Calculated properties

We ran SCAN on Hf₅N₅O₂ in C2/m, no. 12 and found that its mean density of states in a window of roughly ±0.4 eV centred on E_F is 0.102 states/eV per atom. When tetragonal stannous oxide (-0.8% biaxial strain in the (100) plane) is calculated with PBE+D3(BJ), the volume is 17.3 Å3/atom. In the lab, unstrained SnO (P4/nmm) shows a volume of 17.46 Å³/atom (diffraction).